In experiments on unstrained SnHgCu2Se4 (tetragonal, I-42m), the density is 6.514 g/cm³ (calculated from lattice parameters, X-ray). Within GGA-PBE, kesterite SnHgCu$_2$Se$_4$ (under biaxial strain of -2% in the (001) plane) is found to have a lattice constant a of 5.763 Å, a lattice constant c of 12.16 Å, a density of 6.269 g/cm³, a mean distance to the nearest neighbour of 2.487 Å, a shortest distance from Cu to its first shell of neighbours of 2.425 Å and a longest distance from Cu to its first shell of neighbours of 2.436 Å.

rhombohedral CdMgTe$_2$ (R3m) was studied in GGA-PBE, where its volume equals 35.1 Å³ per atom.

Within SevenNet-0 (machine-learned potential), rhombohedral ErLaPAs (R3m) (uniaxial strain ε = +0.5% along [0001]) is found to have an energy relative to the unstrained cell of 0.148 meV/atom and a uniaxial stress, positive in tension of 0.370 GPa.

rhombohedral Ni$_9$Mo$_2$Ti (R3m) was studied in PET-OMat-S (machine-learned potential), where its volume equals 11.8 Å³ per atom.

SrAl2TiO6 (R32) was studied in r²SCAN, where its formation energy equals -3.12 eV per atom.

tetragonal TiBaO$_3$ (I4/m) (under biaxial strain of +2% in the (001) plane) was studied in PET-OMat-S (machine-learned potential), where its energy relative to the unstrained cell equals 3.368 meV/atom and its mean in-plane stress, positive in tension equals 1.548 GPa.

Cs2TiF6 (P-3m1) was studied in r2SCAN+rVV10, where its computed smallest direct gap equals 5.510 eV.

Within MACE-MPA-0 (machine-learned potential), tetragonal VNb$_4$N$_5$ (I4/mmm) (under biaxial strain of +2% in the (100) plane) is found to have an energy relative to the unstrained cell of 8.154 meV/atom and a mean in-plane stress, positive in tension of 6.171 GPa.

B2 GaNi (under biaxial strain of -3% in the (110) plane) was studied in SevenNet-0 (machine-learned potential) (remark: without LO-TO splitting), where its highest zone-center phonon equals 255 cm⁻¹.

cubic TaCu (Pm$\bar{3}$m) was studied in RPBE, where its volume equals 15.4 Å³ per atom.

tetragonal GaCuCoCr (P4mm) (at 12 gigapascals) was studied in GGA-PBE, where its lattice constant a equals 2.847 Å, its lattice constant c equals 5.817 Å, its density equals 8.600 g/cm³, its mean distance to the nearest neighbour equals 2.436 Å and its mean distance from the Co site to its 10 nearest neighbours equals 2.507 Å.

Within r²SCAN, cubic Al$_2$Nb (Fm$\bar{3}$m) is found to have a volume of 20.2 Å³ per atom.

Within r²SCAN, orthorhombic Pb$_8$CdNi (C222) (in the unit cell of NiCdSn$_8$) is found to have a density of states within about 0.2 eV of the Fermi level of 0.436 states/eV per atom.

In the lab, C (diamond, Fd-3m) shows a highest zone-centre phonon of 1332 cm⁻¹ (single crystal, Raman). Within GGA-PBEsol, lonsdaleite (C) (P63/mmc) (remark: without LO-TO splitting) is found to have a highest zone-center phonon of 1337 cm⁻¹.

Within GGA-PBE, orthorhombic CdNiV (Amm2) is found to have a volume of 16.2 Å³ per atom.

cubic PtNi (Pm$\bar{3}$m) was studied in MEAM (force field), where its volume equals 12.8 Å³ per atom.

Within GGA-PBE, InAlO3 (R-3c) is found to have an elastic constant C13 of 82.78 GPa, an elastic constant C33 of 282.7 GPa, an elastic constant C44 of 83.06 GPa, a Poisson's ratio (Hill average) of 0.326, a longitudinal speed of sound in a polycrystal of 6.691 km/s and a transverse speed of sound in a polycrystal of 3.399 km/s.

Within GGA-PBE, monoclinic In$_2$Na$_3$Cl$_5$ (C2/m) is found to have a mean distance from the In site to its 6 nearest neighbours of 3.183 Å.

trigonal Li$_5$NaAs$_2$ (P3m1) was studied in GGA-PBEsol, where its computed smallest direct gap equals 1.186 eV.

A free-standing 2D crystal of W$_3$NbS$_8$ (uniaxially strained by +1.2% along a shortest lattice vector) was studied in GFN1-xTB (tight binding), where its density of states within about 0.2 eV of the Fermi level equals 0.499 states/eV per atom, its energy relative to the unstrained cell equals 1.125 meV/atom and its uniaxial stress, positive in tension equals 1.069 N/m.

When Co2CaGe2 (I4/mmm) is measured, a = 4, c = 10.33 Å. Within GGA-PBEsol, tetragonal Co$_2$CaGe$_2$ (I4/mmm) is found to have a density of 6.432 g/cm³, a mean distance to the nearest neighbour of 2.459 Å, a lattice constant a of 3.916 Å, a lattice constant c of 10.21 Å and a mean distance from the Ca site to its 16 nearest neighbours of 3.146 Å.

Within SevenNet-l3i5 (machine-learned potential), hexagonal NiZrP (P$\bar{6}$2m) is found to have a formation energy of -1.10 eV per atom.

Within MACE-MPA-0 (machine-learned potential), cubic Co$_4$NbTi (F$\bar{4}$3m) is found to have a shear modulus (Hill average) of 66.99 GPa, a Young's modulus (Hill average) of 181.1 GPa, an elastic constant C11 of 278.5 GPa, an elastic constant C12 of 165.1 GPa, an elastic constant C44 of 74.89 GPa and a Poisson's ratio (Hill average) of 0.351.

Within GGA-PBEsol, TaSiCSn (P3m1) is found to have a volume of 16.6 Å³ per atom.

Experiment gives PbZr0.5Ti0.5O3 (alloy, P4mm) a refractive index of 2.54 (film, ellipsometry at 633 nm). Experiment gives PbZr0.5Ti0.5O3 (perovskite, P4mm) an electronic permittivity of 5.64 (film, spectroscopic ellipsometry). orthorhombic TiZrPb$_2$O$_6$ (Pmm2) was studied in GGA-PBEsol, where its mean electronic relative permittivity equals 6.536, its long-wavelength refractive index (mean over directions) equals 2.557 and its lowest optical phonon at the zone centre (negative if imaginary) equals 15.45 cm⁻¹.

monoclinic Al$_3$CoIr$_2$ (C2/m) was studied in GGA-PBEsol, where its lattice constant a equals 12.46 Å, its lattice constant b equals 4.158 Å, its lattice constant c equals 7.233 Å, its density equals 11.36 g/cm³, its mean distance to the nearest neighbour equals 2.510 Å and its β of the conventional cell equals 125.2 °.

Within HSEsol, monoclinic Al$_3$Ga$_4$ScN$_8$ (Pm) is found to have a computed smallest direct gap of 3.961 eV.

Within PET-MAD-S 1.6 (machine-learned potential), orthorhombic HfGe$_2$SiO$_8$ (Cmm2) is found to have a volume of 9.7 Å³ per atom.

Experimentally, CdTe (F-43m) has a volume of 34.01 Å³/atom (diffraction). Within MACE-MPA-0 (machine-learned potential), wurtzite CdTe is found to have a volume of 36.9 Å³ per atom.

orthorhombic TiHf$_2$S$_6$ (Immm) was studied in GGA-PBE, where its formation energy equals -1.09 eV per atom.

Within MACE-MPA-0 (machine-learned potential), hexagonal MoN (P6$_3$/mmc) (+2% biaxial (0001) strain at constant perpendicular cell length) is found to have an energy relative to the unstrained cell of 21.60 meV/atom and a mean in-plane stress, positive in tension of 16.39 GPa.

trigonal Sn$_6$Cu$_2$Pd$_3$Co (P$\bar{3}$m1) was studied in DFT-LDA, where its volume equals 18.2 Å³ per atom.